PBE gives InGaP<sub>2</sub> in P-4m2, tetragonal (cell parameters taken from InGaAs<sub>2</sub>) (remark: doubtful: the gap is so narrow that the bands may be crossed or inverted) a calculated energy band gap of 0.0 eV. In experiments on unstrained InGaP2 (alloy, F-43m), the band gap is 1.9 eV (295 K).
PBE predicts that PtNi<sub>3</sub>Ge<sub>2</sub>Si<sub>2</sub> in Pm, monoclinic ((100) in-plane biaxial strain of +3.6%) has a near-Fermi-level density of states (DOS, window half-width ≈ 0.2 eV) of 0.377 states/eV per atom.
LDA predicts that a sheet of ScBiSe<sub>2</sub>Te has a calculated energy band gap of 0.8 eV.
PBE gives Cs<sub>2</sub>AgGaBr<sub>6</sub> in Fm-3m, cubic (cell parameters taken from Cs<sub>2</sub>AgInBr<sub>6</sub>) a mean NN distance of 2.936 Å and a mean Ga-site bond distance (CN = 6) of 2.636 Å.